DFT results

r2SCANh gives Sr4Lu6O13 (P21/m) an atomic volume of 14 A^3/atom.
LDA predicts that TlPd2Sb (P-6m2) has an atomic volume of 20 A^3/atom.
HSE06 predicts that TiNa2N2 (I-42d) has an atomic volume of 14 A^3/atom.
r2SCAN+U predicts that AgCr2O7 (Cmcm) has an atomic volume of 17 A^3/atom.
Measurements on ZnCN2 (I-42d) find a volume of 13.16 Å³/atom (293 K, diffraction). r2SCAN+rVV10 gives ZnCN2 (R-3m) an atomic volume of 10 A^3/atom.
r2SCAN+U gives MnTi2O4 (I41/a) an atomic volume of 12 A^3/atom.
r2SCAN+U predicts that NaTiCl5 (P1) has an atomic volume of 31 A^3/atom.
r2SCAN+U gives MoCoF6 (R-3) an atomic volume of 13 A^3/atom.
r2SCAN+rVV10 gives GaFeS3 (Cmc21) an atomic volume of 21 A^3/atom.
r2SCAN gives CrLi2N2 (P21/c) an atomic volume of 10 A^3/atom.
r2SCAN+rVV10 predicts that CsZn2(BO3)Cl2 (R32) has an atomic volume of 23 A^3/atom.
r2SCAN gives Hg2Hf (I4/mmm) an atomic volume of 21 A^3/atom.
r2SCAN gives Pt4CaB (P6/mmm) an atomic volume of 16 A^3/atom.
r2SCAN predicts that Os3Ni2Hf3B2 (Pmc21) has an atomic volume of 13 A^3/atom.
r2SCAN gives SiHS (R-3) an atomic volume of 20 A^3/atom.
PBE predicts that PtK2Se2 (Immm) has an atomic volume of 28 A^3/atom.
r2SCAN+rVV10 predicts that BaZnGeF6 (P21/m) has an atomic volume of 15 A^3/atom.
r2SCAN gives Rb2BaO4 (Ibam) an atomic volume of 20 A^3/atom.
HSEsol predicts that ZrIBr (P21/m) (no spin) has an atomic volume of 29 A^3/atom.
r2SCAN predicts that PbInHgLi (P2/m) (no spin) has an atomic volume of 24 A^3/atom.
r2SCAN+U gives NaCr2F6 (P1) an atomic volume of 13 A^3/atom.
PBE predicts that NaB2F7 (P21) has an atomic volume of 17 A^3/atom.
PBE predicts that Gd2RbF7 (Cmcm) has an atomic volume of 16 A^3/atom.
r2SCAN gives Mo6SnSe2S6 (R-3) an atomic volume of 19 A^3/atom.